First-principles data

| Formula | Symmetry | System | expt. | Functional | Remark | Result |
|---|---|---|---|---|---|---|
| Rb3VF8 | P63mc | - | - | PBE+U | - | lattice parameter a 8.577 Å; c 6.698 Å |
| Au2Ge2S5 | P-3m1 | - | - | PET-OMat-S (machine-learned potential) | without LO-TO splitting | ω_max(Γ) 240 cm⁻¹ |
| ordered Ga1.5Al0.5O3 | R3 | +3% biaxial strain in the (0001) plane | - | PBE+D3(BJ) | - | direction-averaged hole mass mh (harmonic mean) 1.651 m0 |
| NbRuCo | Imma | +2% biaxial strain in the (100) plane, other dimensions held | - | PBEsol | - | density of electronic states g(E) within roughly 0.2 eV on either side of the Fermi level 1.435 states/eV per atom; energy relative to the unstrained structure 20.24 meV atom⁻¹; direction-averaged in-plane stress σip (positive for tension) 11.14 GPa |
| Zr5CN4 | C2/m | - | - | MACE-MPA-0 (machine-learned potential) | - | compression modulus 249 GPa |
| trigonal Cs3Sb2Br9 | P-3m1 | +2% uniaxial strain along [1-100], other dimensions held | unstrained Cs3Sb2Br9 (P-3m1): optical gap 2.52 eV (powder, absorption edge) | PBE | - | calculated Eg 2.04 eV |
| CuSe | - | sheet, on the lattice of FeSe | - | LDA | - | work function 5.88 eV |
| ordered Bi2Se0.5Te2.5 | - | sheet, -1% uniaxial strain along a shortest lattice vector | - | PBE | doubtful | electron affinity (EA) 4.65 eV |
| WNbCo6 | P-6m2 | - | - | WC | - | magnetic moment 0.00 μB per atom |
| RuSi2 | Fm-3m | - | - | PBE | - | volume 15.3 Å^3/atom |
| TaMoS4 | P-6m2 | - | - | rev-vdW-DF2 | - | ΔEf -1.10 eV/atom |
| ReO3-type WO3 | - | +1.5% uniaxial strain along [111] | - | PBE | without LO-TO splitting | ω_max(Γ) 567 cm⁻¹ |
| SnAl2HfO6 | P4/mmm | - | - | MACE-MPA-0 (machine-learned potential) | - | volume 10.4 Å^3/atom |
| CaMgAsBr | Pmm2 | - | - | PET-OMat-S (machine-learned potential) | - | VRH shear modulus G 6.57 GPa; E_Hill 18.01 GPa; Poisson's ratio from the Hill-averaged bulk and shear moduli 0.371; aggregate compressional wave velocity VP 3.428 km/s; vt (polycrystal) 1.552 km/s; ΘD (elastic) 161.8 K |
| Ti2VCN2 | P-3m1 | - | - | r2SCAN | doubtful | density of electronic states g(E) within roughly 0.2 eV on either side of the Fermi level 0.458 states/eV per atom |
| Y2CuS4 | I4/mmm | - | - | SevenNet-0 (machine-learned potential) | - | ΔEf -1.32 eV/atom |
| Ir2CoAl3 | C2/m | +1.2% uniaxial strain along [010] | - | SevenNet-0 (machine-learned potential) | - | volume 13.2 Å^3/atom |
| Gd2Ni3Ga2 | Pmma | - | - | PBE+U | - | volume 18.1 Å^3/atom |
| CuScF4 | R-3m | - | - | SevenNet-0 (machine-learned potential) | - | wavenumber of the lowest-lying optical phonon at the Brillouin zone centre (negative if imaginary) -41.70 cm⁻¹ |
| TaTiO4 | Cmmm | -0.75% biaxial strain in the (100) plane | - | WC | - | magnetic moment 0.10 μB per atom |
| antifluorite Li2O | - | -1.6% biaxial strain in the (111) plane | - | PBEsol | - | energy relative to the unstrained structure 2.970 meV atom⁻¹; direction-averaged in-plane stress σip (positive for tension) -3.179 GPa |
| KLaZr2O6 | Pmm2 | - | - | SevenNet-0 (machine-learned potential) | - | compression modulus 127 GPa |
| ordered HfS1.5Se0.5 | P3m1 | - | - | PBE+D3(BJ) | - | density ρ 6.545 g/cm³; nearest-neighbor distance averaged over all atoms 2.558 Å; lattice parameter a 3.631 Å; c 23.65 Å; ⟨d⟩ from the Hf site to its 6 NNs 2.569 Å |
| WTi3Te8 | P-6m2 | - | - | rVV10 | - | VRH shear modulus G 17.04 GPa; E_Hill 44.21 GPa; C11 88.80 GPa; C12 30.72 GPa; C13 15.08 GPa; C33 47.86 GPa |